Computed values

Boltzmann equation in the hybrid HSE06 run on HgBe5I12 (P1) finished: share of the lattice thermal conductivity that is tunnelling between modes at 300 K by the Boltzmann equation in HSE06 = 41.00 %, ratio of the best direction's lattice thermal conductivity to the worst's at 300 K by the Boltzmann equation in HSE06 = 2.26, lattice thermal conductivity in its worst direction at 300 K by the Boltzmann equation in HSE06 = 0.13 W/(m K), mean width of the phonons, as a share of their frequency, at 300 K by the Boltzmann equation in HSE06 = 5.00 %, mean lattice thermal conductivity in HSE06 at 300 K = 0.22 W/(m K)
r²SCAN+rVV10 run on orthorhombic Ag4Nb3O10Sr2 (Cmmm), (010) face finished: surface energy = 1.1 J/m2
r²SCAN+U run on WMo2O6 (Pbcn) finished: density = 7.44 g/cm³, energy above competing phases = 21 meV/atom
r²SCANh run on monoclinic NO3TaTi (P21) finished: energy of formation = -2.7 eV/atom
HSE06 run on hexagonal AlAs3Na6 (P63/m) finished: theoretical band gap = 1.1 eV
r²SCAN+rVV10 run on rhombohedral ordered CuSe0.5S0.5 (R3m) finished: spin polarisation of the current, negative for the minority spin = 0.00 %, root-mean-square Fermi velocity = 4.61 10⁵ m/s, lowest plasma frequency of any direction = 1.89 eV, resistivity times mean free path = 17.3 10⁻¹⁶ Ω m², resistivity times mean free path, along the best axis = 12.8 10⁻¹⁶ Ω m², resistivity times mean free path, along the worst axis = 58.0 10⁻¹⁶ Ω m²
r2SCAN run on cubic Be4ErIr (F-43m), (100) face finished: surface energy = 2.2 J/m2
optB86b-vdW run on orthorhombic F6NORuSc (Ima2) finished: net moment = 0.0 μB/atom
r2SCAN run on orthorhombic zinc germanium nitride, temperature: 300 finished: lattice thermal conductivity in its best direction at 300 K by the Boltzmann equation in r2SCAN = 66.59 W/(m K), mean lattice thermal conductivity with one isotope of each element at 300 K by the Boltzmann equation in r2SCAN = 68.76 W/(m K), share of the heat-carrying phonons' scattering that is by four-phonon collisions at 300 K by the Boltzmann equation in r2SCAN = 3.7 %, free path beyond which half of the heat is carried at 300 K by the Boltzmann equation in r2SCAN = 454.4 nm, lattice thermal conductivity along a at 300 K by the Boltzmann equation in r2SCAN = 61.69 W/(m K), lattice thermal conductivity along b at 300 K by the Boltzmann equation in r2SCAN = 62.94 W/(m K)
r2SCAN run on monoclinic AlInMgO8Zn4 (P21/c) finished: net moment = 0.0 μB/atom
r2SCAN run on cubic F6GaLiRb2 (Fm-3m) finished: volume = 14 Å³/atom; vs lab value: F6GaLiRb2 (R-3m): volume 14.17 Å³/atom (diffraction)
phonons at Γ and the response to a field (r²SCAN) run on Hg2As3P (C2) finished: static permittivity, as AMSET was given it = 24.6, polar phonon's effective energy = 10 meV